crystal	space group	case	functional	remark	highest-frequency Γ mode without LO–TO splitting [cm-1]	experimental value
GaAs	P63mc	on the lattice of InAs	GFN1-xTB (tight binding)	without LO-TO splitting	167	unstrained GaAs (F-43m): highest zone-centre phonon 269.1 cm⁻¹ (polycrystal, 295 K, micro-Raman)
MoW<sub>2</sub>Se<sub>6</sub>	-	free-standing 2D crystal	Stillinger-Weber (force field)	without LO-TO splitting	385	-